Calculated properties

HSE gives Ag2CdSnTe4 [I-4] a volume of 34 Å³/atom.
r2SCAN0 gives Ba8Zr7TiO24 [P4mm] a volume of 14 Å³/atom.
OFR2 gives Hf2CN [R-3m] a volume of 12 Å³/atom.
r²SCAN gives CuNbO3 [C2/m] a volume of 14 Å³/atom. When it is measured, the volume is 13.54 Å³/atom (diffraction).
r2SCAN+rVV10 predicts that BiSiTe3 [R-3] has a volume of 34 Å³/atom.
r²SCAN predicts that Be26NiSe27 [F-43m] has a volume of 17 Å³/atom.
r2SCAN+rVV10 gives Ba3Lu2O6 [I4/mmm] a volume of 18 Å³/atom.
HSE gives In2V2O7 [C2/m] a volume of 13 Å³/atom.
r2SCAN+rVV10 gives RbEr2Cu3Se5 [Cmcm] a volume of 22 Å³/atom. As measured, it has a volume of 22.87 Å³/atom (diffraction).
r²SCAN predicts that AlCrO3 [R-3] has a volume of 9 Å³/atom.
HSE gives In6MoO12 [R-3] a volume of 12 Å³/atom.
r²SCAN gives GeSiO4 [P3_121] a volume of 13 Å³/atom.
r²SCAN predicts that Pb3(SeO3)2I2 [C2/c] has a volume of 22 Å³/atom.
r²SCAN predicts that Ag4Zn3Al2 [P-1] has a volume of 16 Å³/atom.
r²SCAN predicts that HoGa2 [P6/mmm] has a volume of 20 Å³/atom. Experiment gives it a volume of 20.51 Å³/atom (diffraction).
HSE predicts that NdZnAsO [P4/nmm] has a volume of 19 Å³/atom.